First-principles data

At the PBEsol level, Rb5AuI4 (rubidium gold iodide) (No. 139) shows a computed bandgap energy of 3.00 eV.
At the r2SCAN level, Sr2Mn2OS2F2 (I4/mmm) shows a computed direct gap Eg,dir of 1.627 eV.
At the OFR2 level, Cr3Si-type Mo3Si (on the lattice of Ti3Si) shows a density of electronic states g(E) within roughly 0.2 eV on either side of the Fermi level of 0.523 states/eV per atom.
At the r2SCAN level, ordered Cs0.5RbNa1.5As (No. 166) shows a ΔEf of -0.45 eV atom⁻¹.
At the SevenNet-0 (machine-learned potential) level, intermetallic Ti2CuPdAl2 (No. 12) shows a Voigt–Reuss–Hill shear modulus of 41.53 GPa, a Hill Young's modulus EH of 112.3 GPa, a polycrystalline Poisson's ratio ν (Hill average) of 0.352, a longitudinal wave velocity of the polycrystalline aggregate of 5.624 km s⁻¹, a polycrystalline transverse sound velocity of 2.689 km s⁻¹ and a Debye temperature derived from elastic moduli of 361.8 K.
At the PBEsol level, Na2CdPbO4 (sodium cadmium lead oxide) (No. 121) shows a bulk modulus B0 of 62 GPa.
Experimentally, PbTiO3 (P4mm) has a volume of 12.66 Å³/atom (90 K, diffraction). According to r2SCAN, tetragonal PbTiO3 has a cell volume per atom of 13.2 Å³/atom.
According to WC, intermetallic ScZrNi2 (No. 225) (on the lattice of ScZrRu2) has a total magnetic moment per atom of 0.00 μ_B/atom.
According to PBEsol, Cs2AcLaS3O (No. 6) has a cell volume per atom of 30.7 Å³/atom.
At the MACE-MPA-0 (machine-learned potential) level, In2GaN3 (indium gallium nitride) (No. 156) shows a cell volume per atom of 14.7 Å³/atom.
At the r2SCAN level, BaLa2TiO6 (C2/m) shows a ΔEf of -3.36 eV atom⁻¹.
According to PET-OMat-S (machine-learned potential), NbTaAl (Imma) has a ΔEf of -0.07 eV atom⁻¹.
Measurements on unstrained MgTe (F-43m) find a band gap of 3.6 eV. At the HSE06 level, zinc-blende MgTe (-1% uniaxial strain along [001]) shows a computed bandgap energy of 3.23 eV.
According to HSE06, PbAl2S4 (lead aluminum sulfide) (No. 97) has a cell volume per atom of 23.3 Å³/atom.
At the r2SCAN level, YPt2Al3 (P6/mmm) shows a cell volume per atom of 17.4 Å³/atom.
At the HSE06 level, Ca3BiBrCl2 (P4/mmm) shows a ΔEf of -1.88 eV atom⁻¹.